{"formula": "yttrium orthotantalate", "sg": "P-4m2, no. 115", "xc": "PBE", "remark": "doubtful: it includes the strain energy of another functional's geometry", "enthalpy of formation [eV atom⁻¹]": -3.01, "experiment": "YTaO4 (M' monoclinic, P2/c): formation enthalpy = -2067 kJ/mol (powder, 298 K, oxide melt solution calorimetry with literature oxide enthalpies)"}
{"formula": "NbAlPbLaO6", "sg": "P4/nmm, no. 129", "xc": "MACE-MPA-0 (machine-learned potential)", "enthalpy of formation [eV atom⁻¹]": -2.70}
{"formula": "MoGeO4", "sg": "I-4m2, no. 119", "xc": "r²SCAN", "remark": "doubtful: it includes the strain energy of another functional's geometry", "enthalpy of formation [eV atom⁻¹]": -1.74}
{"formula": "HfSi3O8", "sg": "P-4, no. 81", "xc": "PBE", "enthalpy of formation [eV atom⁻¹]": -2.87}
{"formula": "HfVNb2N4", "sg": "Pmm2", "xc": "r²SCAN", "enthalpy of formation [eV atom⁻¹]": -1.42}
{"formula": "Al2Ga4N3P3", "sg": "P3m1, no. 156", "xc": "SevenNet-l3i5 (machine-learned potential)", "enthalpy of formation [eV atom⁻¹]": -0.35}
{"formula": "SbInSe2Te", "sg": "R3m, no. 160", "xc": "LDA", "remark": "doubtful: it includes the strain energy of another functional's geometry", "enthalpy of formation [eV atom⁻¹]": -0.27}
{"formula": "MgSb2", "sg": "I4/mmm, no. 139", "xc": "PBEsol", "enthalpy of formation [eV atom⁻¹]": -0.05}
{"formula": "Ga2InPAs2", "sg": "Imm2, no. 44", "xc": "WC", "remark": "doubtful: it includes the strain energy of another functional's geometry", "enthalpy of formation [eV atom⁻¹]": -0.28}
{"formula": "AlScGaInO6", "sg": "R3, no. 146", "xc": "SevenNet-0 (machine-learned potential)", "enthalpy of formation [eV atom⁻¹]": -2.46}
{"formula": "thallium gallium selenide", "sg": "P-6m2, no. 187", "xc": "PBE+D3(BJ)", "enthalpy of formation [eV atom⁻¹]": -0.31}
{"formula": "AlInCu2O5", "sg": "P6_3/mmc, no. 194", "xc": "MACE-MPA-0 (machine-learned potential)", "enthalpy of formation [eV atom⁻¹]": -1.55}